Within MACE-MPA-0 (machine-learned potential), Sr2AgGa (Amm2) (remark: doubtful: it relaxed to a cell whose proportions differ from the given one's by over 8%) is found to have a GH of 10.17 GPa, a polycrystalline Young's modulus (Hill) of 26.72 GPa, a Poisson's ratio (Voigt–Reuss–Hill average) of 0.314, a longitudinal wave velocity of the polycrystalline aggregate of 2.845 km s⁻¹, a polycrystalline transverse sound velocity of 1.481 km s⁻¹ and a Debye temperature from elastic constants of 156.1 K.
Within HSE, NaRbKAs (F-43m) is found to have an enthalpy of formation of -0.19 eV atom⁻¹.
In experiments on LaSi2 (I41/amd), the band gap is 0 eV (a metal, no gap). Within HSE, LaSi2 (P6/mmm) is found to have a theoretical band gap of 0.00 eV.
Ca3In3S3ICl2 (Cm) was studied in evGW0@r2SCAN, where its theoretical band gap equals 3.39 eV.
When MnAu2 (I4/mmm) is measured, the saturation moment per atom is 1.16 μB (tetragonal, in a saturating field, field-induced ferromagnetic state, extrapolated to infinite field and 0 K, magnetization). MnAu2 (I4/mmm) was studied in r2SCAN+rVV10, where its net spin moment equals 1.40 μB per atom.
ordered Zn1.5Cd0.5OS (C2) ((001) biaxial strain, ε∥ = +3%, ε⊥ = 0) was studied in PET-OMAD-S+D3(BJ) (machine-learned potential), where its energy relative to the unstrained structure equals 18.29 meV atom⁻¹ and its direction-averaged in-plane stress σip (positive for tension) equals 5.828 GPa.
Within SevenNet-0 (machine-learned potential), calcium bismuthide (P-3m1) is found to have a minimum optical phonon frequency ω_min at the Γ point (imaginary modes negative) of 50.01 1/cm.
Na2AgBi (Cmcm) was studied in GGA-PBEsol, where its cell volume per atom equals 26.8 Å3/atom.